Calculated properties

MACE-MPA-0 (machine-learned potential) run on rutile NbO₂ finished: mean atomic volume = 12.2 Å^3/atom; vs measured: NbO2 (I41/a): volume 11.69 Å³/atom (diffraction)
HSE06 run on chalcopyrite MgGeAs₂ finished: calculated band gap Eg = 1.54 eV
r2SCAN-L run on tetragonal YSc₂Pd₃ (space group P4/mmm) finished: formation energy per atom = -0.84 eV/atom
r²SCAN run on orthorhombic VPdPt (space group Pmmn), superlattice with 2/2 periodicity finished: density of states within about 0.4 eV of the Fermi energy = 0.732 states/eV per atom, GH = 99.66 GPa, VRH Young's modulus = 262.5 GPa, νH = 0.317, polycrystalline longitudinal sound velocity = 5.215 km s⁻¹, isotropic aggregate VS = 2.699 km s⁻¹
SevenNet-l3i5 (machine-learned potential) run on rock-salt CdS (space group Fm3̄m) finished: mean atomic volume = 20.9 Å^3/atom; vs measured: CdS (F-43m): volume 24.81 Å³/atom (diffraction)
v2-sregTM run on Hf3Zr3MnInBi (space group P3), 2 + 2 superlattice finished: density of states within about 0.4 eV of the Fermi energy = 1.001 states/eV per atom
PBEsol run on Ti2Al3Pt3 (space group R-3m), 2 + 2 superlattice finished: mean atomic volume = 15.0 Å^3/atom
HSEsol run on tetragonal Ge (space group P4₃2₁2) finished: calculated band gap Eg = 0.93 eV
MACE-MPA-0 (machine-learned potential) run on monoclinic TaTiSi₂ (space group P2₁/m), superlattice with 4/4 periodicity finished: mean atomic volume = 14.9 Å^3/atom
B3LYP run on tetragonal Ga₂Se₂S (space group I4₁md) finished: calculated band gap Eg = 3.10 eV
mBEEF run on Ba2Mg4CoPt (space group Amm2), 1 + 1 superlattice finished: calculated band gap Eg = 0.00 eV
LDA run on FeCl₂, sheet finished: calculated band gap Eg = 0.00 eV
HSE06 run on AlAg (space group P-3m1), 4 + 4 superlattice finished: mean atomic volume = 17.0 Å^3/atom; vs measured: AlAg (R-3m): volume 17.18 Å³/atom (diffraction)
r²SCAN run on orthorhombic Y₃PSbAs (space group Pmmn), superlattice with 2/2 periodicity (remark: doubtful: the k-mesh, or the interpolation on it, may be too coarse) finished: density of states within about 0.4 eV of the Fermi energy = 0.098 states/eV per atom
r²SCAN run on tetragonal Ti₄CrWAl₄ (space group P4/m) finished: density of states within about 0.4 eV of the Fermi energy = 0.630 states/eV per atom, spin polarization around the Fermi energy = -18.40 %, maximum spin magnetic moment on a single atom = 3.653 μ_B
EAM (force field) run on W (space group Im-3m) finished: bulk modulus B0 = 308 GPa; vs measured: bulk modulus 314 GPa (bcc)